Simulation summary

We ran DFT (PBE) on ordered Hf$_{0.25}$Ti$_{0.75}$Ge$_{0.5}$Si$_{1.5}$ (space group P2) and found that its a is 4.931 Å, its unit-cell parameter b is 8.468 Å, its cell parameter along the c axis is 5.024 Å, its calculated density is 5.774 g cm⁻³, its average nearest-neighbor distance is 2.598 Å and its β (conventional cell) is 119.3 deg.
When the Mg-Pb compound MgPb (space group P4/mmm) is calculated with DFT (PBE), the a is 3.695 Å, the cell parameter along the c axis is 3.873 Å, the calculated density is 7.272 g cm⁻³, the average nearest-neighbor distance is 3.252 Å, the shortest Pb–neighbor distance in the first coordination shell is 3.252 Å and the maximum first-shell bond length around lead is 3.873 Å.
When monoclinic TaBiBa$_2$O$_6$ is calculated with DFT (PBEsol), the a is 10.39 Å, the unit-cell parameter b is 6.009 Å, the cell parameter along the c axis is 6.086 Å, the calculated density is 8.139 g cm⁻³, the average nearest-neighbor distance is 2.160 Å and the β (conventional cell) is 125.2 deg.
When weberite-type CrNiNa$_2$F$_7$ is calculated with PBE+U, the a is 7.285 Å, the unit-cell parameter b is 10.40 Å and the cell parameter along the c axis is 7.530 Å. When it is measured, a = 7.183, b = 10.224, c = 7.414 Å (powder, on the paper's own axes).
We ran r2SCAN meta-GGA on the Li-Ag-Al compound LiAg$_2$Al (space group Fm$\bar{3}$m) and found that its a is 6.275 Å, its calculated density is 6.713 g cm⁻³ and its average nearest-neighbor distance is 2.717 Å. Measurements on LiAg2Al (Fm-3m) find a = 6.316 Å (diffraction).
We ran PBE+U on Ag2Cr5Ge4O14 (space group P1) and found that its a is 6.240 Å, its unit-cell parameter b is 8.206 Å and its cell parameter along the c axis is 8.404 Å.
When copper gallium fluoride (CuGaF$_4$) (space group Cmmm) is calculated with PBE+D3(BJ), the a is 6.781 Å, the cell parameter along the c axis is 3.080 Å, the calculated density is 4.571 g cm⁻³ and the average nearest-neighbor distance is 1.971 Å.
When ordered Hf$_{0.5}$Ti$_{0.5}$NbN$_2$ (space group P2/m) ((001) in-plane biaxial strain of +0.75%) is calculated with r2SCAN meta-GGA, the a is 5.394 Å, the unit-cell parameter b is 3.128 Å, the cell parameter along the c axis is 5.402 Å, the calculated density is 9.053 g cm⁻³, the average nearest-neighbor distance is 2.179 Å and the shortest Hf–neighbor distance in the first coordination shell is 2.190 Å.